crystal, space group, system, theory, remark, maximum zone-center phonon frequency (no LO-TO splitting) [cm^-1], experiment
TiMn2Ga, "Fm-3m, no. 225", -2.4% (001) biaxial strain, GGA-PBEsol, without LO-TO splitting, 305, -
AuGaSe2, "R-3m, no. 166", -, PET-OMat-S (machine-learned potential), without LO-TO splitting, 250, -
spinel Ni2GeO4, -, at 16 GPa, GGA-PBEsol, without LO-TO splitting, 749, -
Mg3Y3CuSi2, "P-62m, no. 189", -, PET-OMat-S (machine-learned potential), without LO-TO splitting, 297, -
Sn6S5Se, "P-3m1, no. 164", -, GGA-PBEsol, without LO-TO splitting, 226, -
chalcopyrite CuAlS2, -, "ε_biax = +3% in the (110) plane, all other strains zero", PET-OMAD-S (machine-learned potential), without LO-TO splitting, 397, "unstrained CuAlS2 (I-42d): highest zone-centre phonon = 446 cm⁻¹ (single crystal, 300 K, Raman scattering)"
Ba5Te3SSe, "Cm, no. 8", "+5.4% shear, axes [001] and [010]", GGA-PBEsol, without LO-TO splitting, 185, -
CuRh3Al4, "Pmmm, no. 47", -, SevenNet-l3i5 (machine-learned potential), without LO-TO splitting, 347, -
TiTaW2, Pmmm, -, HSE06, without LO-TO splitting, 284, -
ScAgGa, "P-6m2, no. 187", -0.75% uniaxial strain parallel to [1-100], HSE06, without LO-TO splitting, 216, -
LaSc2AlN4, "Pmmm, no. 47", in the YSc2AlN4 lattice, r²SCAN, without LO-TO splitting, 694, -
Tl2BiOF5, "I4mm, no. 107", in the Cs2BiOF5 lattice, GGA-PBEsol, without LO-TO splitting, 658, -
BaMgPd2Zn2, P-3m1, "+1% biaxial strain in the (11-20) plane, other dimensions held", PET-OMat-S (machine-learned potential), without LO-TO splitting, 220, -
rock-salt SnAs, -, at 1 GPa, PET-OMAD-S (machine-learned potential), without LO-TO splitting, 101, -
BeZn3Te3S, "Cm, no. 8", -, r²SCAN, without LO-TO splitting, 483, -
Ag2B2TeS2Se, "C2, no. 5", -, GGA-PBEsol, without LO-TO splitting, 670, -
Ti2Nb2SeS, "Imma, no. 74", "+3.38% shear, axes [010] and [001]", rVV10, without LO-TO splitting, 312, -
cubic ReO3, "Pm-3m, no. 221", at 6 GPa, GGA-PBEsol, without LO-TO splitting, 759, -
LaRhBN, "P4/nmm, no. 129", -, MACE-MPA-0 (machine-learned potential), without LO-TO splitting, 904, -
Be2Hg2Se3Te, "R3m, no. 160", -, GGA-PBEsol, without LO-TO splitting, 545, -
AuAgIn4, "P2/m, no. 10", in the AuAgSn4 lattice, r²SCAN, without LO-TO splitting, 128, -
ScInAl2N4, "P-4m2, no. 115", -, GGA-PBEsol, without LO-TO splitting, 734, -
MgGeAs2, I-42d, -, r²SCAN, without LO-TO splitting, 293, -
TiTaCr4, "F-43m, no. 216", +1% (110) biaxial strain, GGA-PBEsol, without LO-TO splitting, 420, -
BaSrCaFeSe6, "F-43m, no. 216", -, GGA-PBEsol, without LO-TO splitting, 276, -
IrAl2, "Immm, no. 71", -, GGA-PBEsol, without LO-TO splitting, 445, -
Zn4HgTe5, "R3m, no. 160", -, GGA-PBEsol, without LO-TO splitting, 195, -
Zn2Cd3Se2Te3, "Imm2, no. 44", at 2 GPa, GGA-PBEsol, without LO-TO splitting, 204, -
fluorite-type PtGa2, -, +1% uniaxial strain parallel to [001], SevenNet-0 (machine-learned potential), without LO-TO splitting, 139, -
chalcopyrite CdSiP2, -, +1% uniaxial strain parallel to [100], r²SCAN, without LO-TO splitting, 477, -
Ca2GeSe3, "P-3m1, no. 164", -, PET-OMAD-S (machine-learned potential), without LO-TO splitting, 250, -
MgPo, "F-43m, no. 216", -, LDA, without LO-TO splitting, 226, -